Computed values

When CsCl-type VFe is calculated with LDA (remark: without LO-TO splitting), the maximum zone-center phonon frequency (no LO-TO splitting) is 196 cm^-1. When Co1 Fe1 Si1 Ti1 [#216] (-0.75% biaxial strain in the (001) plane) is calculated with PBEsol (remark: without LO-TO splitting), the maximum zone-center phonon frequency (no LO-TO splitting) is 345 cm^-1. We ran BEEF-vdW on Ir1 Ru1 Sc2 [#123] (remark: without LO-TO splitting) and found that its maximum zone-center phonon frequency (no LO-TO splitting) is 320 cm^-1. We ran MACE-MPA-0 (machine-learned potential) on ordered BeS0.2Te0.8 [#160] (remark: without LO-TO splitting) and found that its maximum zone-center phonon frequency (no LO-TO splitting) is 548 cm^-1. We ran r2SCAN on Cl6 Ge1 Na2 Sn1 [#146] (remark: without LO-TO splitting) and found that its maximum zone-center phonon frequency (no LO-TO splitting) is 295 cm^-1. We ran PBEsol on Ni1 Pd4 [#71] (remark: without LO-TO splitting) and found that its maximum zone-center phonon frequency (no LO-TO splitting) is 224 cm^-1. When Hg2 S2 Te3 Zn3 [#160] is calculated with SG4 (remark: without LO-TO splitting), the maximum zone-center phonon frequency (no LO-TO splitting) is 314 cm^-1. We ran PBEsol on ordered Mg0.5Cd0.5O [#59] (remark: without LO-TO splitting) and found that its maximum zone-center phonon frequency (no LO-TO splitting) is 502 cm^-1. When ZrAuHg4 [P6/mmm] is calculated with HSE06 (remark: without LO-TO splitting), the maximum zone-center phonon frequency (no LO-TO splitting) is 135 cm^-1. We ran SevenNet-0 (machine-learned potential) on As1 Cu3 Mg2 [#166] (remark: without LO-TO splitting) and found that its maximum zone-center phonon frequency (no LO-TO splitting) is 259 cm^-1. We ran PBEsol on Al1 In4 P3 Sb2 [#44] (at 2 GPa) (remark: without LO-TO splitting) and found that its maximum zone-center phonon frequency (no LO-TO splitting) is 375 cm^-1. When S1 Zn1 [#160] (+4.5% biaxial strain in the (0001) plane, other dimensions held) is calculated with Stillinger-Weber (force field) (remark: without LO-TO splitting), the maximum zone-center phonon frequency (no LO-TO splitting) is 435 cm^-1. In the lab, unstrained S1 Zn1 (F-43m) shows a highest zone-centre phonon of 277.5 cm⁻¹ (16 K, Raman scattering). When AgPSe [Pnma] is calculated with PBEsol (remark: without LO-TO splitting), the maximum zone-center phonon frequency (no LO-TO splitting) is 424 cm^-1. We ran r2SCAN on Cu2 In1 Sn4 [#166] (+2% biaxial strain in the (11-20) plane, other dimensions held) (remark: without LO-TO splitting) and found that its maximum zone-center phonon frequency (no LO-TO splitting) is 144 cm^-1. When S1 Sn6 Te5 [#164] (-4.5% biaxial strain in the (10-10) plane, other dimensions held) is calculated with PET-OMat-S (machine-learned potential) (remark: without LO-TO splitting), the maximum zone-center phonon frequency (no LO-TO splitting) is 200 cm^-1. When MgCdHg3S5 [R3m] (-4.5% biaxial strain in the (10-10) plane) is calculated with PBEsol (remark: without LO-TO splitting), the maximum zone-center phonon frequency (no LO-TO splitting) is 367 cm^-1. We ran r2SCAN+D3(BJ) on Mg1 Mn2 O8 [#164] (remark: without LO-TO splitting) and found that its maximum zone-center phonon frequency (no LO-TO splitting) is 1041 cm^-1. When GaAlNSb [P3m1] is calculated with r2SCAN (remark: without LO-TO splitting), the maximum zone-center phonon frequency (no LO-TO splitting) is 745 cm^-1. We ran HSE06 on As4 Cu2 Mg2 Sr3 [#164] (remark: without LO-TO splitting) and found that its maximum zone-center phonon frequency (no LO-TO splitting) is 289 cm^-1. We ran BEEF-vdW on tiemannite (HgSe) (+2% biaxial strain in the (110) plane, other dimensions held) (remark: without LO-TO splitting) and found that its maximum zone-center phonon frequency (no LO-TO splitting) is 95 cm^-1. Experimentally, unstrained HgSe (F-43m) has a highest zone-centre phonon of 132 cm⁻¹ (far-infrared reflectivity). When ordered BaSe0.25Te0.75 [#47] (-1.6% biaxial strain in the (001) plane) is calculated with r2SCAN (remark: without LO-TO splitting), the maximum zone-center phonon frequency (no LO-TO splitting) is 123 cm^-1. When N2 Sr1 Zn2 [#164] is calculated with PBEsol (remark: without LO-TO splitting), the maximum zone-center phonon frequency (no LO-TO splitting) is 459 cm^-1. When Cl4 Hg1 Ti2 [#12] (at 1 GPa) is calculated with LDA (remark: without LO-TO splitting), the maximum zone-center phonon frequency (no LO-TO splitting) is 426 cm^-1. When GaAlSb2 [Pmm2] is calculated with r2SCAN (remark: without LO-TO splitting), the maximum zone-center phonon frequency (no LO-TO splitting) is 330 cm^-1. We ran PBEsol on GaBP2 [Pmc21] (remark: without LO-TO splitting) and found that its maximum zone-center phonon frequency (no LO-TO splitting) is 713 cm^-1. When Ti2Te [P63/mmc] is calculated with PBEsol (remark: without LO-TO splitting), the maximum zone-center phonon frequency (no LO-TO splitting) is 320 cm^-1. When TiCu2Al [Fm-3m] (-1.6% biaxial strain in the (001) plane) is calculated with HSE06 (remark: without LO-TO splitting), the maximum zone-center phonon frequency (no LO-TO splitting) is 303 cm^-1. When Pt3 Se4 Te2 [#156] (at 2 GPa) is calculated with r2SCAN+D3(BJ) (remark: without LO-TO splitting), the maximum zone-center phonon frequency (no LO-TO splitting) is 219 cm^-1. We ran r2SCAN on As1 B1 Si2 [#122] (+1.5% biaxial strain in the (001) plane) (remark: without LO-TO splitting) and found that its maximum zone-center phonon frequency (no LO-TO splitting) is 735 cm^-1. When Ba1 Ni2 Si1 [#166] is calculated with PBEsol (remark: without LO-TO splitting), the maximum zone-center phonon frequency (no LO-TO splitting) is 365 cm^-1. We ran PBEsol on Cu1 Mo3 Ti4 [#47] (remark: without LO-TO splitting) and found that its maximum zone-center phonon frequency (no LO-TO splitting) is 278 cm^-1. When In2 Rh1 [#123] is calculated with SevenNet-0 (machine-learned potential) (remark: without LO-TO splitting), the maximum zone-center phonon frequency (no LO-TO splitting) is 180 cm^-1.